## Al3 Co1 Ni1 Ru1 (space group P4mm, tetragonal), -2% (110) biaxial strain
rMS-RPBEl results
cell volume per atom: 12.0 Å³/atom

## As1 Ga2 In3 N4 (space group R3m, rhombohedral), +0.75% uniaxial deformation along [0001]
r²SCAN results
cell volume per atom: 16.1 Å³/atom

## Hg1 Mg1 Se3 Te1 Zn2 (space group Cm, monoclinic)
GGA-PBEsol results
E$_{f}$: -0.60 eV/atom

## Co1 Fe1 Ni2 (space group P4/mmm, tetragonal), -1% (001) biaxial strain
OFR2 results
DOS within ~0.2 eV of E$_{F}$: 0.525 states/eV per atom
mean Fermi speed: 4.147 10⁵ m/s
DOS spin polarization near E$_{F}$: -41.38 %
highest spin magnetic moment among all atomic sites: 2.769 μ_B
elastic strain energy: 2.790 meV/atom
average of the two in-plane principal stresses (tension taken as positive): -3.742 GPa

## L10 FePt (space group P4/mmm)
LDA results
cell volume per atom: 13.0 Å³/atom
experimental value: volume = 13.70 Å³/atom (diffraction)

## orthorhombic Ba$_{2}$In$_{2}$O$_{5}$, (001)-plane biaxial strain: +2%, cell clamped out of plane
HSE06 results
computed minimum direct band gap: 2.066 eV
experimental value: Ba2In2O5 (Ima2): optical gap = 2.94 eV (at an unstated temperature, by diffuse reflectance spectroscopy, on a polycrystal)

## Ag1 Cu1 Se4 Si1 Zn1 (space group I$\bar{4}$, tetragonal)
HSE12 results
cell volume per atom: 22.9 Å³/atom

## ScAl2CNO (space group R-3m)
r²SCAN results
hole conductivity effective mass (directional harmonic mean): 0.431 m_0

## Cd5 Se3 Te2 (space group Imm2, orthorhombic)
Stillinger-Weber (force field) results
lowest optical-branch frequency at the BZ center (negative for an imaginary mode): 51.88 cm⁻¹

## B3 AlP, -3% (111) biaxial strain
GGA-PBEsol results
static dielectric constant ε$_{0}$: 10.4
experimental value: unstrained AlP (zincblende, F-43m): static permittivity = 9.8

## CoP (space group Pnma)
PET-OMAD-S (machine-learned potential) results
cell volume per atom: 11.0 Å³/atom
experimental value: volume = 11.66 Å³/atom (diffraction)

## η-Ti$_{3}$N$_{2}$ (space group R$\bar{3}$m, rhombohedral)
r2SCAN+SOC results
DOS within ~0.2 eV of E$_{F}$: 0.408 states/eV per atom